Simulation summary

Task: estimate the PET-OMat-S (machine-learned potential) result for Ti2Li [P6_3/mmc].
Answer: stiffness matrix element C44 35.23 GPa, polycrystalline Poisson's ratio ν (Hill average) 0.307, longitudinal sound speed in the polycrystalline material 5.783 km s⁻¹, transverse sound velocity vt of the polycrystalline aggregate 3.052 km s⁻¹ and Debye temperature from elastic constants 401.0 K

Task: estimate the DFT (PBEsol) result for KHgAs [P63/mmc].
Answer: stiffness matrix element C44 11.36 GPa, polycrystalline Poisson's ratio ν (Hill average) 0.259, longitudinal sound speed in the polycrystalline material 2.965 km s⁻¹, transverse sound velocity vt of the polycrystalline aggregate 1.692 km s⁻¹ and Debye temperature from elastic constants 181.1 K

Q: What does MACE-MPA-0 (machine-learned potential) give for In2Ni [I4/mcm]?
A: The stiffness matrix element C44 is 27.75 GPa, the polycrystalline Poisson's ratio ν (Hill average) is 0.291, the longitudinal sound speed in the polycrystalline material is 3.744 km s⁻¹, the transverse sound velocity vt of the polycrystalline aggregate is 2.032 km s⁻¹ and the Debye temperature from elastic constants is 253.5 K.

Q: What does DFT (PBEsol) give for YPd2In [Fm-3m]?
A: The stiffness matrix element C44 is 44.19 GPa, the polycrystalline Poisson's ratio ν (Hill average) is 0.368, the longitudinal sound speed in the polycrystalline material is 4.228 km s⁻¹, the transverse sound velocity vt of the polycrystalline aggregate is 1.932 km s⁻¹ and the Debye temperature from elastic constants is 244.1 K.

When Ti (P6/mmm) at ambient pressure is measured, the C44 is 70.5 GPa (300 K, measured polycrystal stiffness). When Ti (P63/mmc) at ambient pressure is measured, the transverse speed of sound is 3.1 km/s. When Ti (hcp, P63/mmc) at ambient pressure is measured, the Debye temperature is 420 K (determined near 4 K). When Ti (phase not stated) at ambient pressure is measured, the longitudinal speed of sound is 6070 m/s (polycrystal, 293 K, isotropic, unbounded solid). When Ti (α hcp, P63/mmc) at ambient pressure is measured, the Poisson's ratio is 0.32.
Q: What does PET-OMAD-S (machine-learned potential) give for Ti [P6/mmm] (at 6 GPa)?
A: The stiffness matrix element C44 is 42.91 GPa, the polycrystalline Poisson's ratio ν (Hill average) is 0.308, the longitudinal sound speed in the polycrystalline material is 6.408 km s⁻¹, the transverse sound velocity vt of the polycrystalline aggregate is 3.373 km s⁻¹ and the Debye temperature from elastic constants is 448.9 K.

Task: estimate the PET-OMat-S (machine-learned potential) result for HfZn3 [Fm-3m].
Answer: stiffness matrix element C44 32.60 GPa, polycrystalline Poisson's ratio ν (Hill average) 0.400, longitudinal sound speed in the polycrystalline material 3.581 km s⁻¹, transverse sound velocity vt of the polycrystalline aggregate 1.463 km s⁻¹ and Debye temperature from elastic constants 194.4 K

Q: What does rev-vdW-DF2 give for SrCAs2 [R-3m]?
A: The stiffness matrix element C44 is -2.36 GPa.

Q: What does PET-OMAD-S (machine-learned potential) give for Hf2NbC2N [I4mm]?
A: The stiffness matrix element C44 is 127.6 GPa, the polycrystalline Poisson's ratio ν (Hill average) is 0.231, the longitudinal sound speed in the polycrystalline material is 6.338 km s⁻¹, the transverse sound velocity vt of the polycrystalline aggregate is 3.749 km s⁻¹ and the Debye temperature from elastic constants is 547.0 K.

Q: What does DFT (PBEsol) give for Li2AgPb [F-43m]?
A: The stiffness matrix element C44 is 39.92 GPa and the polycrystalline Poisson's ratio ν (Hill average) is 0.319.

In the lab, ZnTe (F-43m) at ambient pressure shows a Poisson's ratio of 0.3 and a longitudinal speed of sound of 3.8 km/s (298 K). In the lab, ZnTe (cubic, F-43m) at ambient pressure shows a Debye temperature of 225 K (single crystal).
Q: What does PET-OMAD-S (machine-learned potential) give for wurtzite ZnTe [P63mc] (at 4.5 GPa)?
A: The stiffness matrix element C44 is 19.27 GPa, the polycrystalline Poisson's ratio ν (Hill average) is 0.350, the longitudinal sound speed in the polycrystalline material is 4.050 km s⁻¹, the transverse sound velocity vt of the polycrystalline aggregate is 1.946 km s⁻¹ and the Debye temperature from elastic constants is 220.0 K.

Task: estimate the EAM (force field) result for AgAl [P63/mmc] (remark: doubtful: it relaxed to a cell whose proportions differ from the given one's by over 8%).
Answer: stiffness matrix element C44 20.24 GPa, polycrystalline Poisson's ratio ν (Hill average) 0.369, longitudinal sound speed in the polycrystalline material 4.690 km s⁻¹, transverse sound velocity vt of the polycrystalline aggregate 2.137 km s⁻¹ and Debye temperature from elastic constants 280.0 K

Task: estimate the MACE-MPA-0 (machine-learned potential) result for ordered Zr0.25Ti0.5Hf0.25N [P4mm].
Answer: stiffness matrix element C44 105.3 GPa, polycrystalline Poisson's ratio ν (Hill average) 0.284, longitudinal sound speed in the polycrystalline material 7.377 km s⁻¹, transverse sound velocity vt of the polycrystalline aggregate 4.054 km s⁻¹ and Debye temperature from elastic constants 606.2 K